According to DFT (r2SCAN), MgAgFeF6 (space group P321) has a net magnetic moment of 0.56 μB/atom. At the PBE+U level, Cu4VMn3O8 (space group C2/m) shows a lattice constant a of 11.44 Å, a lattice constant b of 5.940 Å, a lattice constant c of 6.098 Å and a β of the conventional cell of 122.1 °. According to DFT (r2SCAN), the tantalum niobium nitride TaNbN2 (space group P-6m2) has a density of states within about 0.4 eV of the Fermi level of 0.071 states/eV per atom. At the PBE+D3 level, the cadmium zinc sulfide CdZnS2 (space group P-4m2) (under 1.5 GPa) shows a volume of 21.9 Å³/atom. According to DFT-PBEsol, Laves phase Bi2Rb has a formation energy of -0.31 eV/atom. According to DFT (LDA), a 2D sheet of scandium telluride Sc2Te3 has a mean electron effective mass of 0.44 m_e. According to DFT-PBEsol, the tantalum titanium vanadium boride Ta2TiVB4 (space group P2/m) has a density of states within about 0.2 eV of the Fermi level of 0.274 states/eV per atom. At the DFT-PBEsol level, the titanium nickel cobalt silicide TiNiCo2Si2 (space group P2_1/c) shows a lattice constant a of 7.173 Å, a lattice constant b of 6.763 Å, a lattice constant c of 5.843 Å, a density of 6.576 g/cm³, a mean distance to the nearest neighbour of 2.298 Å and a β of the conventional cell of 90.20 °. At the DFT-PBE level, PtAu2 intermetallic (space group I4/mmm) shows a calculated band gap of 0.00 eV. At the DFT (LDA) level, Ga3PAs2 (space group P3m1) (under 6 GPa) shows a hole mass (harmonic mean over directions) of 0.162 m_e. According to DFT-PBE, CoPbSn2 intermetallic (space group Cmce) has a volume of 22.4 Å³/atom. At the r2SCAN+rVV10 level, TlI (space group P63/mmc) shows a formation energy of -0.80 eV/atom. Experiment gives TlI (II, Cmcm) a formation enthalpy of -124 kJ/mol (298 K). According to DFT (r2SCAN), the hafnium nitride HfN (space group P6_3/mmc) (-0.8% uniaxial strain parallel to [0001]) (remark: without LO-TO splitting) has a highest zone-center phonon frequency of 674 cm-1. According to PET-OMAD-S (machine-learned potential), Mo2SbS2 (space group P21/m) has a volume of 18.4 Å³/atom. Measurements on it find a volume of 18.68 Å³/atom (diffraction). According to TPSS, CdInNH2 (space group P-6m2) has a density of states within about 0.2 eV of the Fermi level of 0.330 states/eV per atom. At the DFT-PBE level, the barium strontium hafnium oxide BaSrHf2O6 (space group P4/mmm) (+2% uniaxial strain parallel to [110]) (remark: doubtful: the cells may differ in a second way, such as a distortion that only some of them made, so their differences needn't come from the stated change) shows a hole mass (harmonic mean over directions) of 1.295 m_e, an energy relative to the unstrained cell of 2.801 meV/atom and a uniaxial stress, positive in tension of 5.074 GPa.